DFT results

Calculations on antifluorite disodium sulfide in Fm-3m with PET-OMAD-S (machine-learned potential) (remark: without LO-TO splitting) yield a top zone-centre optical mode of 199 cm⁻¹.
Calculations on cubic Ag-Cd compound AgCd in Pm-3m (at p = 1.5 GPa) with PBEsol (remark: without LO-TO splitting) yield a top zone-centre optical mode of 144 cm⁻¹.
With PET-OMAD-S (machine-learned potential), we obtain for half-Heusler PdScSb (remark: without LO-TO splitting) a top zone-centre optical mode of 215 cm⁻¹.
With PET-OMAD-S (machine-learned potential), we obtain for hexagonal close-packed lutecium (at p = 1 GPa) (remark: without LO-TO splitting) a top zone-centre optical mode of 116 cm⁻¹.
Calculations on rhombohedral sodium azide (at p = 1.5 GPa) with PBEsol (remark: without LO-TO splitting) yield a top zone-centre optical mode of 2273 cm⁻¹.
With PET-OMat-S (machine-learned potential), we obtain for CoGa3 in P4/mmm (remark: without LO-TO splitting) a top zone-centre optical mode of 213 cm⁻¹.
Calculations on NiCuAl3 in P3m1 with r2SCAN (remark: without LO-TO splitting) yield a top zone-centre optical mode of 391 cm⁻¹.
Calculations on monoclinic Ag-Al compound AgAl in P2/m with PBEsol (remark: without LO-TO splitting) yield a top zone-centre optical mode of 269 cm⁻¹.
Calculations on CsCl-type ruthenium monosilicide in Pm-3m with SCAN (remark: without LO-TO splitting) yield a top zone-centre optical mode of 263 cm⁻¹.
With LDA, we obtain for SnGe in F-43m (remark: without LO-TO splitting) a top zone-centre optical mode of 239 cm⁻¹.
Calculations on Ti3W3Al2 in R32 with PBEsol (remark: without LO-TO splitting) yield a top zone-centre optical mode of 338 cm⁻¹.
With revPBE, we obtain for cubic zinc telluride in F-43m (-0.8% equibiaxial strain in (001)) (remark: without LO-TO splitting) a top zone-centre optical mode of 163 cm⁻¹. In experiments on unstrained ZnTe (zinc blende, F-43m), the highest zone-centre phonon is 177 cm⁻¹ (single crystal, 300 K, off-resonance Raman).
Calculations on rock-salt tantalum monocarbide in Fm-3m with PBE (remark: without LO-TO splitting) yield a top zone-centre optical mode of 539 cm⁻¹.
With PBEsol, we obtain for α-molybdenum diboride in P6/mmm (remark: without LO-TO splitting) a top zone-centre optical mode of 867 cm⁻¹.
Calculations on LiGa in Fd-3m (-3% biaxial strain in the (001) plane, other dimensions held) with MACE-MPA-0 (machine-learned potential) (remark: without LO-TO splitting) yield a top zone-centre optical mode of 364 cm⁻¹.
With PBEsol, we obtain for Ti4CN3 in Pm-3m (remark: without LO-TO splitting) a top zone-centre optical mode of 625 cm⁻¹.
Calculations on delafossite CuAlO2 in R-3m with PBE (remark: without LO-TO splitting) yield a top zone-centre optical mode of 730 cm⁻¹. In experiments on it, the highest zone-centre phonon is 767 cm⁻¹ (delafossite, powder, Raman spectroscopy).
Calculations on half-Heusler TiCoAs in F-43m with LDA (remark: without LO-TO splitting) yield a top zone-centre optical mode of 300 cm⁻¹.
Calculations on tetragonal Ti-Cu-Al compound Ti2CuAl in P4/mmm with r2SCAN (remark: without LO-TO splitting) yield a top zone-centre optical mode of 319 cm⁻¹.
Calculations on rock-salt rubidium iodide with LDA (remark: without LO-TO splitting) yield a top zone-centre optical mode of 86 cm⁻¹. As measured, RbI (Fm-3m) has a highest zone-centre phonon of 76 cm⁻¹ (film, far-infrared transmission).
Calculations on fluorite-type cobalt disilicide ([110] axis strained uniaxially by +1%) with GFN1-xTB (tight binding) (remark: without LO-TO splitting) yield a top zone-centre optical mode of 337 cm⁻¹.
With PBEsol, we obtain for tetragonal tin silicide SnSi5 in I-4m2 (remark: without LO-TO splitting) a top zone-centre optical mode of 477 cm⁻¹.
Calculations on trigonal titanium tantalum aluminum carbide TiTa3Al2C2 in P3m1 with PBEsol (remark: without LO-TO splitting) yield a top zone-centre optical mode of 687 cm⁻¹.
Calculations on tetragonal lanthanum oxytelluride in I4/mmm (+4.5% equibiaxial strain in (001)) with PBEsol (remark: without LO-TO splitting) yield a top zone-centre optical mode of 370 cm⁻¹.
Calculations on tetragonal yttrium ruthenium germanide YRu2Ge2 in I4/mmm with PBEsol (remark: without LO-TO splitting) yield a top zone-centre optical mode of 296 cm⁻¹.
Calculations on cubic lithium hydride in Fm-3m (at p = 20 GPa) with PBEsol (remark: without LO-TO splitting) yield a top zone-centre optical mode of 948 cm⁻¹. In experiments on LiH (Fm-3m) at ambient pressure, the highest zone-centre phonon is 592.4 cm⁻¹.
With PBEsol, we obtain for CuAu-I Ga0.5Al0.5As (remark: without LO-TO splitting) a top zone-centre optical mode of 367 cm⁻¹.
Calculations on AlB2N2P in P3m1 with PET-OMat-S (machine-learned potential) (remark: without LO-TO splitting) yield a top zone-centre optical mode of 1040 cm⁻¹.
With PET-OMAD-S (machine-learned potential), we obtain for CaF2-type nickel disilicide (+1.5% [001]/[110] shear strain) (remark: without LO-TO splitting) a top zone-centre optical mode of 322 cm⁻¹.
With PBEsol, we obtain for orthorhombic Ga3NP2 in Imm2 (remark: without LO-TO splitting) a top zone-centre optical mode of 578 cm⁻¹.
Calculations on orthorhombic GaInNAs in Pmm2 with PBEsol (remark: without LO-TO splitting) yield a top zone-centre optical mode of 443 cm⁻¹.
Calculations on rhombohedral Ti-Mo-Al compound Ti3Mo3Al2 in R32 with PBEsol (remark: without LO-TO splitting) yield a top zone-centre optical mode of 337 cm⁻¹.